DFT results

[optPBE-vdW] MgCu2SnTe4 in Amm2: electronic density of states near the Fermi level (within about 0.2 eV) = 0.293 states/eV per atom
[HSE06+D3] C5FeO5 in C2/c, +2% biaxial strain in the (001) plane (remark: doubtful: two programs disagree under rVV10): directionally averaged hole effective mass (harmonic mean) = 7.341 m0
[PET-OMAD-S+D3(BJ) (machine-learned potential)] K4CdAs2 in R-3m: VRH shear modulus G = 7.20 GPa, Hill-averaged Young's modulus = 19.04 GPa, elastic stiffness coefficient c11 = 30.14 GPa, elastic stiffness coefficient c12 = 10.77 GPa, elastic stiffness coefficient c13 = 9.89 GPa, elastic stiffness coefficient c33 = 39.24 GPa
[PBEsol+DMFT] MnFe5Al6 in P4/mmm: largest persistent d-electron local moment in the paramagnet = 2.104 Bohr magnetons, maximum short-time (τ = 0) d-shell moment = 2.636 Bohr magnetons
[PET-OMat-S (machine-learned potential)] Nb4Si3 in I4/mmm: lowest ω_opt(Γ) (< 0 if imaginary) = 81.64 cm^-1
[GLLB-SC] ScGe2BiTe5 in P3m1: directionally averaged hole effective mass (harmonic mean) = 0.251 m0
[HSE] RbCaSbCl6 in P312: computed energy band gap = 4.5 eV
[GGA-PBEsol] Dy2Pd3ZnSi4 in P-4m2: formation enthalpy = -0.8 eV/atom
[PBE0] Al3GaN3P in P1: computed energy band gap = 1.8 eV
[r²SCAN] Ge6SSe2Te3 in C2/m: computed minimum direct band gap = 0.304 eV
[r²SCAN] NaCdCO3F in P-6m2: volume = 13 Å3/atom
[r²SCAN] orthorhombic NiGe, +2.25% shear, axes [010] and [100]: electronic density of states near the Fermi level (within about 0.2 eV) = 0.302 states/eV per atom, total energy per atom referenced to zero strain = 2.490 meV atom⁻¹, shear stress = 2.649 GPa
[r²SCAN50] AuRhS2 in P2/c: volume = 18 Å3/atom
[GGA-PBEsol] Sc6WO12 in R-3, -1.2% biaxial strain in the (0001) plane: volume = 11 Å3/atom; vs measured: unstrained Sc6WO12 (R-3): volume 11.66 Å³/atom (diffraction)
[GGA-PBEsol] Rb2Sb2SSe3 in P1: isotropic aggregate VS = 1.245 km/s, Debye characteristic temperature from elastic data = 127.0 K
[PET-OMat-S+D3(BJ) (machine-learned potential)] C8H4N2 in P2_1/c, under 1 GPa: volume = 10 Å3/atom; vs measured: C8H4N2 (P21/c) at ambient pressure: volume 11.77 Å³/atom (293 K, diffraction)
[rVV10] CoN2 in P2_1/c, cell parameters taken from IrN2: net magnetic moment μ = 0.2 Bohr magnetons per atom
[SOGGA] V4Mo3Ru2 in P-3m1, under 4 GPa: volume = 13 Å3/atom
[rev-vdW-DF2] TaWS2Te2 in P3m1, (0001) in-plane biaxial strain of -1.2%: computed energy band gap = 0.0 eV
[HSE] Na3Mn2BiO6 in C2/m, under 5 GPa: d_max from Na to its first coordination shell = 2.541 angstrom, relative volume change = -5.038 %
[MACE-MPA-0 (machine-learned potential)] SmPt2Zn2 in P4/mmm: lowest ω_opt(Γ) (< 0 if imaginary) = 72.11 cm^-1
[r²SCAN] Sr4Ag4AsPBi2 in P3m1: a-axis length = 4.710 angstrom, lattice constant c = 17.06 angstrom, calculated density = 6.614 g/cm³, ⟨dNN⟩ = 2.938 angstrom
[r²SCAN] La3CuGeS7 in P63: volume = 23 Å3/atom; vs measured: volume 22.41 Å³/atom (296 K, diffraction)
[r²SCAN+D3(BJ)-ATM] YIn3AlN5 in R3m (remark: doubtful): low-frequency dielectric constant = 12
[GGA-PBEsol] CsKCa2Sb2 in P4mm: bulk elastic modulus = 19 GPa
[GGA-PBEsol] Ag2CdSnSe3Te in Ama2: volume = 29 Å3/atom
[GGA-PBEsol] K2Ti2O5 in C2/m: optical absorption threshold at 10 per micron = 3.840 eV, reflectance at 589 nm = 11.62 %, n(589 nm) = 2.035, k (589 nm) = 0.000, n(193 nm) = 1.938, k (193 nm) = 0.905
[LDA] Be2Hf in P6/mmm: electronic density of states near the Fermi level (within about 0.2 eV) = 0.547 states/eV per atom, mean Fermi velocity ⟨vF⟩ = 4.755 10⁵ m/s
[BEEF-vdW] Mg8Pt4Pd2LiZn in P2/m: volume = 17 Å3/atom
[PET-OMat-S (machine-learned potential)] ZrAu2 in Cmmm: volume = 19 Å3/atom
[PET-OMat-S (machine-learned potential)] Nb2Co3Sn2 in R3m: formation enthalpy = -0.2 eV/atom
[GGA-PBEsol] MgAl2Te4 in Ama2, cell parameters taken from MgGa2Te4: VRH shear modulus G = 14.66 GPa, Hill-averaged Young's modulus = 37.82 GPa, Poisson's ratio (Hill) = 0.290, speed of sound (longitudinal, polycrystalline) = 3.345 km/s, isotropic aggregate VS = 1.820 km/s